Simulation summary

formula; symmetry; case; method; remark; result; expt.
MoSI; F-43m, cubic; -; r2SCAN+D4; -; mean atomic volume 23.5 Å^3/atom; -
mimetite (Pb5As3O12Cl); -; -; r2SCAN+rVV10; -; ΔEf -1.52 eV atom⁻¹; -
silver tellurite (Ag2TeO3); P-3, trigonal; -; PBE; -; calculated Eg 1.37 eV; -
CoFeThAs2; P4/nmm, tetragonal; -; the learned potential PET-OMATPES, at its own relaxed structure and not DFT's; -; "V0 (MLIP-relaxed structure) 16.15 Å^3/atom; MLFF-predicted E_form after MLFF relaxation -0.665 eV atom⁻¹; MLIP energy above competing phases (MLIP-relaxed structures) 185 meV atom⁻¹"; -
BaK2O2; I-42d, tetragonal; -; r2SCAN; -; ΔEf -1.73 eV atom⁻¹; -
CoWP; Pnma, orthorhombic; -; r2SCAN; -; ΔEf -0.37 eV atom⁻¹; -
LiCu3O4; Pm-3n; compare: mixture; RPBE; -; "V0 (RPBE) 10.22 Å^3/atom; ΔEf (RPBE) -0.685 eV atom⁻¹; largest atomic magnetic moment calculated with the RPBE functional 0.00 Bohr magnetons"; -
TiP-type ZrAs; P63/mmc; -; HSE06; -; calculated Eg 0.00 eV; band gap = 0 eV (metallic, no gap)
double perovskite MoNdBa2O6; I4/m, tetragonal; -; PBE; 4f moments left out; net magnetic moment μ 0.03 μB per atom; -
KVMoF6; Pmmm; -; r2SCAN+U+rVV10; -; "largest local moment 2.25 Bohr magnetons; saturation magnetization 0.00 T; lowest energy among non-FM spin configurations, referenced to FM -61 meV per magnetic atom"; -
Na2Mn5O10; C2/m; -; r2SCAN+U; -; mean atomic volume 11.2 Å^3/atom; -
LaTeI; P21/c; -; r2SCAN+rVV10; -; "crystallographic density Dx 5.57 g/cm^3; ΔE vs. competing phases 38 meV atom⁻¹; crystal binding energy relative to isolated atoms 4.53 eV atom⁻¹"; -